| formula | symmetry | system | method | remark | calculated Eg (direct) [eV] | observed |
|---|---|---|---|---|---|---|
| In2CdF4 (indium cadmium fluoride) | I4/mmm | +1.2% biaxial strain parallel to (001) | PBEsol0 | - | 2.506 | - |
| Bi2GeO5 | Cmc21 | +0.75% biaxial strain in the (100) plane | hybrid DFT (HSE06) | - | 3.793 | Bi2GeO5 (orthorhombic, Cmc21): optical gap 3.35 eV (powder, nanostructure, from absorption edge near 370 nm, nanosheet microflowers, UV-vis diffuse reflectance) |
| BeZn2S3 (beryllium zinc sulfide) | Imm2 | under an applied pressure of 9 GPa | DD-PBE0 | - | 4.444 | - |
| In2Ga2S5Se | C2 | -1.5% uniaxial strain along [100] | DFT (PBEsol) | doubtful: the gap is so narrow that the bands may be crossed or inverted | 0.181 | - |
| BiGeO5Sb | Cm | - | r²SCAN0 | - | 4.872 | - |
| Br2CdI2Pb | C2/m | applied [010]–[001] shear of +3.38% | HISS | - | 4.006 | - |
| AgCuAl2Te4 | I-4 | - | CAM-B3LYP | - | 4.547 | - |
| Mg3CdTe4 (magnesium cadmium telluride) | P-43m | ε_[111] = -1.5%, uniaxial | DD-r²SCANH | - | 3.132 | Mg3CdTe4 (alloy, F-43m): band gap 2.8 eV (film) |
| tin monoselenide | Cmc21 | - | hybrid DFT (HSE06) | - | 1.109 | SnSe (Pnma): smallest direct gap 1.3 eV |
| monoclinic nickel diphosphide | - | -1.5% biaxial strain parallel to (010) | M06-SX | - | 1.537 | unstrained NiP2 (C2/c): band gap 0.73 eV (optical absorption edge at room temperature) |
| Sr4CaTe5 | I4/mmm | - | RS-DDH | - | 2.827 | - |
| AgI | Cmme | - | evGW0@r²SCAN | - | 3.825 | AgI (P63mc): band gap 2.8 eV |